Simulation summary

triclinic Fe₃Al₂Si₃ [P1̄] / r²SCAN+rVV10 / atomic volume: 11.9 Å^3/atom [measured: volume = 12.54 Å³/atom (293 K, diffraction)]
chalcopyrite copper indium sulfide / r²SCAN+rVV10 / atomic volume: 20.9 Å^3/atom [measured: volume = 21.22 Å³/atom (diffraction)]
cubic PbSc₂S₄ [Fd3̄m] / r²SCAN+rVV10 / atomic volume: 24.5 Å^3/atom [measured: PbSc2S4 (Pnma): volume = 21.40 Å³/atom (diffraction)]
tetragonal ThCuGeN [P4/nmm] / r²SCAN / atomic volume: 17.7 Å^3/atom
tetragonal Cu₂ZnHfS₄ [I4̄2m] / HSE / atomic volume: 20.2 Å^3/atom
cubic Si₃As₂H₆ [I4̄3m] / r²SCAN / atomic volume: 19.0 Å^3/atom
NiCu2N [P4/mmm] / r²SCAN / atomic volume: 13.2 Å^3/atom
cubic ordered Cs₀.₁₂₅K₀.₈₇₅Si [Pa3̄], spin polarization neglected / r²SCAN+rVV10 / atomic volume: 33.4 Å^3/atom